Computed values

Calculations on Sn4SSe5Te2 (P3m1) with PBE+D3 yield a volume of 27.8 Å³ per atom.
Calculations on orthorhombic Cd3PbTe4 (#38) with PBEsol yield a volume of 37.1 Å³ per atom.
Calculations on BiTaSe4 (I41/a) with PBE yield a volume of 28.3 Å³ per atom.
With PBEsol, we obtain for beta′-AuZn a volume of 15.3 Å³ per atom. Experimentally, it has a volume of 15.48 Å³/atom (diffraction).
With PET-MAD-S 1.6+D3(BJ) (machine-learned potential), we obtain for monoclinic Co2GeSi (#4) a volume of 11.0 Å³ per atom.
Calculations on Er2Cr2Mn2Ge5 (C2/c) with PBE yield a volume of 16.6 Å³ per atom.
With SevenNet-l3i5+D3(BJ) (machine-learned potential), we obtain for 3R-WS2 (R3m) a volume of 17.3 Å³ per atom. As measured, WS2 (R3m) has a volume of 17.74 Å³/atom (diffraction).
With PBEsol, we obtain for wurtzite cadmium(II) telluride (#186) a volume of 34.2 Å³ per atom. Measurements on CdTe (F-43m) find a volume of 34.01 Å³/atom (diffraction).